Q: What does PBEsol give for Ni3Pt4Cu (P4/mmm) (+3% uniaxial strain along [001], other dimensions held)?
A: The magnetic moment per atom is 0.41 μB/atom.

Q: What does LDA give for CsCrAs2S7 (No. 5) (lattice parameters set to CsCrP2S7 values)?
A: The magnetic moment per atom is 0.27 μB/atom.

Q: What does HISS give for CoPd3 (P4/nmm)?
A: The magnetic moment per atom is 0.76 μB/atom.
When CoPd3 (alloy, Fm-3m) is measured, the saturation moment per atom is 0.85 μB (magnetic induction).

Q: What does WC give for rocksalt CrC (biaxial ε∥ = -1%, (001) plane) (remark: doubtful)?
A: The magnetic moment per atom is 0.27 μB/atom.

Task: estimate the MS-PBEl result for Sc3Cu4 (No. 139).
Answer: magnetic moment per atom 0.15 μB/atom

Q: What does r²SCAN+rVV10 give for MoReS4 (No. 187) (under an applied pressure of 1.5 GPa)?
A: The magnetic moment per atom is 0.14 μB/atom.

Task: estimate the r2SCAN result for CoPd2Zn (No. 99) (biaxial ε∥ = +0.75%, (001) plane).
Answer: magnetic moment per atom 0.48 μB/atom

Q: What does rSCAN give for fct CoPt?
A: The magnetic moment per atom is 1.26 μB/atom.
Measurements on it find a net moment of 1.2 μB/atom.